Computed values

According to r2SCAN, corrected for spin-orbit coupling, MnPb2O4 in P-42_1c, no. 114 has an E_form of -1.5 eV atom⁻¹.
According to BEEF-vdW, lanthanum zirconium oxide (La2Zr2O7) in Fd-3m, no. 227 has an E_form of -3.5 eV atom⁻¹. In the lab, it shows a formation enthalpy of -4102 kJ/mol, or -3.865 eV/atom (powder, 298 K, high-temperature oxide melt drop solution calorimetry).
At the DFT (r2SCAN) level, InBa2SbSe5 in Cmc2_1, no. 36 shows an E_form of -1.4 eV atom⁻¹.
At the PET-OMATPES (a learned potential that was trained on r2SCAN), at its own relaxed structure and not DFT's level, 1T-stannic selenide shows an E_form of -0.4 eV atom⁻¹. Measurements on it find a formation enthalpy of -121.34 kJ/mol, or -0.41919 eV/atom.
According to r2SCAN+rVV10, Cs2In2Te6O16 in P-1, no. 2 has an E_form of -1.4 eV atom⁻¹.
According to BEEF-vdW, with its ensemble's spread, FeGa3 in P42/mnm has an E_form of -0.2 eV atom⁻¹. In the lab, it shows a formation enthalpy of -99.2 kJ/mol (powder, 298 K, direct synthesis calorimetry).
According to BLYP, IrEuGe3 in I4mm, no. 107 has an E_form of -0.5 eV atom⁻¹.
At the DFT (r2SCAN) level, CsCl-type caesium iodide shows an E_form of -1.8 eV atom⁻¹. Experiment gives it a formation enthalpy of -346.6 kJ/mol (298 K).
According to DFT-PBE, RbBiGeS4 in P21/c has an E_form of -0.7 eV atom⁻¹.
According to MACE-MPA-0 (a learned potential that was trained on PBE), at its own relaxed structure and not DFT's, cobalt triphosphide (CoP3) in Im-3, no. 204 has an E_form of -0.5 eV atom⁻¹. As measured, CoP3 (Im-3) has a formation enthalpy of -204.6 kJ/mol (298 K).
At the HSE06+D3 level, Al2Co3Si3O12 in Ia-3d, no. 230 (remark: D3 may have made this false) shows an E_form of -2.6 eV atom⁻¹.
At the revPBE level, V2ZnBa2O8 in P2_1/c, no. 14 shows an E_form of -2.5 eV atom⁻¹.
According to rVV10, Nd10OSe14 in I4_1/acd, no. 142 has an E_form of -2.0 eV atom⁻¹.
According to vdW-DF2, type-II clathrate Na3Si17 has an E_form of 0.1 eV atom⁻¹.
At the DFT-PBEsol level, EuKSiS4 in P2_1, no. 4 shows an E_form of -1.3 eV atom⁻¹.
At the PET-OMATPES (a learned potential that was trained on r2SCAN), at its own relaxed structure and not DFT's level, Pt2B in P6_3/mmc, no. 194 shows an E_form of -0.2 eV atom⁻¹.
According to hybrid DFT (HSE06), D022 titanium trialuminide in I4/mmm, no. 139 has an E_form of -0.4 eV atom⁻¹. Measurements on it find a formation enthalpy of -0.3687 eV/atom (γ).
According to DFT (r2SCAN), beta-tripotassium hexafluoroaluminate has an E_form of -3.4 eV atom⁻¹. Experiment gives K3AlF6 (I41/a) a formation enthalpy of -3.45 eV/atom (298 K, thermochemical tables).
According to revPBE, SrB6 in Pm-3m has an E_form of -0.4 eV atom⁻¹. In the lab, it shows a formation enthalpy of -50.4 kcal/mol (298 K).
According to MS2, tetraboron carbide (B4C) in Cm, no. 8 has an E_form of -0.1 eV atom⁻¹. Experiment gives B4C (R-3m) a formation enthalpy of -71 kJ/mol (298 K).
At the DFT (r2SCAN) level, orthorhombic silicon monophosphide in Cmc2_1, no. 36 shows an E_form of -0.2 eV atom⁻¹. Measurements on SiP (Cmc21) find a formation enthalpy of -61.9 kJ/mol (298 K).
At the PBE+D3 level, monoclinic neodymium dititanate in P2_1, no. 4 shows an E_form of -3.3 eV atom⁻¹.
According to RPA, rock-salt europium sulphide (geometry from r2SCAN plus rVV10 nonlocal correlation) (remark: from ferromagnetic distorted bcc Eu) has an E_form of -2.5 eV atom⁻¹. Experimentally, it has a formation enthalpy of -443.5 kJ/mol (rock-salt, 298 K).
According to DFT (r2SCAN), Sn7Ru3 in Im-3m, no. 229 has an E_form of -0.2 eV atom⁻¹.